CsAgSe4 (P212121): theory against experiment

### Band gap
| source | value | notes |
|---|---|---|
| hybrid DFT (HSE06) | 2.06 eV | calculated |
| MVS | 1.65 eV | calculated |
| OFR2 | 1.25 eV | calculated |
| PBEsol+D3(BJ) | 1.18 eV | calculated |
| DFT-PBEsol | 1.15 eV | calculated |
| r2SCAN+rVV10 | 1.46 eV | calculated |
| DFT (r2SCAN) | 1.52 eV | calculated |
| experiment | 1.63 eV | optical diffuse reflectance |

### Volume
| source | value | notes |
|---|---|---|
| SevenNet-l3i5 (machine-learned potential) | 33.24 Å³/atom | calculated |
| DFT (r2SCAN) | 31.86 Å³/atom | calculated |
| r2SCAN+rVV10 | 29.99 Å³/atom | calculated |
| DFT-PBEsol | 29.47 Å³/atom | calculated |
| experiment | 30.79 Å³/atom | diffraction |